{"formula": "fergusonite YNbO4", "sg": "C2/c", "case": "Ba substituting for Nb, 1 in 4", "xc": "r²SCAN", "calculated widest gap near the Fermi level [eV]": 2.356, "calculated gap between filled and empty levels [eV]": 1.010, "experimental value": "undoped YNbO4 (C2/c): band gap 4.1 eV (powder, absorption edge and luminescence excitation)"}
{"formula": "Sr2CuP2O8", "sg": "C2/m", "xc": "SOGGA11", "remark": "not the ground state", "largest spin moment on one atom [μB]": 0.642}
{"formula": "FeSN", "sg": "Pmn21", "xc": "PBEsol+DMFT", "largest lasting moment of a d shell in the paramagnet [μB]": 0.691, "largest instantaneous moment of a d shell [μB]": 1.641, "mass enhancement of the quasiparticles": 2.941}
{"formula": "RuPt5Pd4", "sg": "P4/mmm", "case": "(110)-oriented surface, film 5.8 angstroms in thickness", "xc": "HSE06", "work function [eV]": 5.3}
{"formula": "ScAuGa", "sg": "P63/mmc", "case": "(11-20) surface, 4.4 Å film", "xc": "r²SCAN", "calculated band gap [eV]": 0.0}
{"formula": "SnZnS2", "case": "In on the Zn site in a sheet, 1 out of 8", "xc": "AM05", "remark": "doubtful", "ionization potential [eV]": 4.8}
{"formula": "ScRhCu4", "sg": "F-43m", "xc": "HSE06", "density of states within about 0.4 eV of the Fermi level [states/eV per atom]": 0.486}
{"formula": "ZnGaBi", "sg": "F-43m", "case": "(110)-oriented surface, film 13.9 angstroms in thickness", "xc": "rev-vdW-DF2", "remark": "doubtful", "work function [eV]": 4.3}
{"formula": "Ti10PdSb5", "sg": "C2", "case": "neutral Ti vacancy (6-fold site), supercell size: 32 atoms, reference: pure elements", "xc": "GGA-PBEsol", "defect formation energy [eV]": 1.9}
{"formula": "LaBSiO5", "sg": "P31", "xc": "optPBE-vdW", "calculated widest gap near the Fermi level [eV]": 4.221, "calculated gap between filled and empty levels [eV]": 4.221}
{"formula": "La2Hf2O5Se2", "sg": "I4/mmm", "case": "(101) surface, 4.0 Å film", "xc": "r²SCAN", "surface energy [J/m²]": 0.9}
{"formula": "TiMnRhSn", "sg": "F-43m", "xc": "PBEsol+DMFT", "largest lasting moment of a d shell in the paramagnet [μB]": 0.301, "largest instantaneous moment of a d shell [μB]": 1.893}
{"formula": "Hf3Zr3C2N4", "sg": "P3m1", "case": "neutral C vacancy (next to 6 Zr), 36-atom cell, from the pure elements", "xc": "r2SCAN+SOC", "remark": "doubtful: it includes the strain energy of another functional's geometry", "defect formation energy [eV]": 2.0}
{"formula": "Nb2MoAlC2", "sg": "P3m1", "case": "neutral Mo vacancy (3-fold site), 48-atom cell, from the pure elements", "xc": "GGA-PBEsol", "defect formation energy [eV]": 1.5}
{"formula": "MgPt6Al", "sg": "P4/mmm", "case": "neutral Pt-on-Al antisite, 32-atom cell", "xc": "vdW-DF-cx", "density of states within about 0.4 eV of the Fermi level [states/eV per atom]": 0.810}
{"formula": "TaMoSi", "sg": "Pnma", "case": "(100)-oriented surface, film 10.2 angstroms in thickness", "xc": "SevenNet-l3i5 (machine-learned potential)", "surface energy [J/m²]": 2.9}
{"formula": "Ba2CrO3F", "sg": "P4/nmm", "xc": "HISS", "calculated band gap [eV]": 4.6}
{"formula": "tetragonal triuranium silicide", "xc": "GGA-PBEsol", "volume [Å³ per atom]": 18, "experimental value": "volume 19.77 Å³/atom (diffraction)"}
{"formula": "La2Sc2Bi2P", "sg": "I4/mmm", "case": "neutral antisite P on the Bi sublattice, 35 atoms/cell", "xc": "r²SCAN", "density of states within about 0.4 eV of the Fermi level [states/eV per atom]": 0.838}
{"formula": "Ga7As6Sb", "sg": "Cm", "case": "S on the As site (site 1 of 3), 1 out of 12", "xc": "HSE06", "calculated widest gap near the Fermi level [eV]": 0.368, "calculated gap between filled and empty levels [eV]": 0.000}
{"formula": "ordered In0.2Ga0.2Al0.6Sb", "sg": "R3m", "case": "(11-20)-oriented surface, film 6.6 angstroms in thickness", "xc": "LDA", "ionization potential [eV]": 4.9}
{"formula": "RhCu3Pd2", "sg": "P4/mmm", "xc": "PBEsol+DMFT", "calculated band gap [eV]": 0.0}
{"formula": "Zr2Ti2VC5", "sg": "R-3m", "case": "neutral vanadium vacancy, 40 atoms/cell", "xc": "GGA-PBEsol", "density of states within about 0.4 eV of the Fermi level [states/eV per atom]": 0.286}
{"formula": "PbSnS2", "sg": "C2/m", "case": "(010)-oriented surface, film 4.1 angstroms in thickness", "xc": "HISS+SOC", "ionization potential [eV]": 5.5}